Simulation summary

WC predicts that the (010) surface plane of TiMo in No. 65 (11.6-Å-thick slab) (remark: doubtful: it includes the strain energy of another functional's geometry) has a surface energy of 2.38 J/m2. HSE06@PBE predicts that a thin (112̄0)-oriented layer of ordered Ga₀.₅Al₀.₅N (thickness t ≈ 8 Å) has a calculated smallest direct gap of 3.279 eV. PBE+D3(BJ) predicts that an isolated sheet of PbTiCl₆ in No. 146 (2L) (remark: doubtful) has an electron affinity of 5.70 eV. DFT (PBEsol) predicts that the (100) surface plane of NiZnAl₄ in No. 97 (9.1-Å-thick slab) has a work function of 4.20 eV. PBE+D3(BJ) predicts that a sheet of ZrTiTe4 in P2/m (2 layers) has a work function of 4.87 eV. DFT (PBEsol) gives neutral Hᵢ in rutile tin dioxide (24-atom host supercell) a calculated widest gap near the Fermi level of 1.063 eV and a calculated gap between filled and empty levels of 0.000 eV. When undoped SnO2 (rutile, P42/mnm) is measured, the band gap is 3.8 eV (powder, UV-vis-NIR diffuse reflectance). DFT (PBEsol) predicts that HfTiTa2Nb2C6 in P3m1 has a lattice constant a of 3.147 Å and a lattice constant c of 15.39 Å. DFT (PBEsol) predicts that Fe_Zr in cubic barium zirconate (1 of 8 replaced) has a calculated widest gap near the Fermi level of 1.021 eV and a calculated gap between filled and empty levels of 0.000 eV. Experiment gives undoped BaZrO3 (Pm-3m) a band gap of 5.02 eV (powder, diffuse reflectance). MACE-MPA-0 (machine-learned potential) gives a neutral Nb-on-Ti antisite in TiNbRu4Al2 in R-3m (32-atom cell, from the pure elements) a formation energy of 0.61 eV. DFT (PBE) predicts that the (100) surface plane of ordered Si₁.₅Ge₀.₅C in No. 5 (10.2-Å-thick slab) has an ionization potential of 4.81 eV. PET-OMat-S (machine-learned potential) gives the (11-20) surface of CdPb in P-6m2 (6.8 Å film) a surface energy of 0.19 J/m2. PET-OMAD-S (machine-learned potential) predicts that Ta₃WMo₂ in No. 38 (remark: without LO-TO splitting) has a highest zone-center phonon of 233 cm-1.